cuprite-type silver(I) oxide, under uniaxial strain of +1.6% in the [110] direction, other dimensions fixed by PBE => lowest q = 0 optical phonon frequency ν_opt (minus sign if imaginary) 44.43 cm⁻¹
PbTe (lead(II) telluride) [P6₃/mmc, #194], under biaxial strain of -3% in the (0001) plane by GFN1-xTB (tight binding) => volume 29 Å³/atom [observed: unstrained PbTe (Fm-3m): volume 29.18 Å³/atom (diffraction)]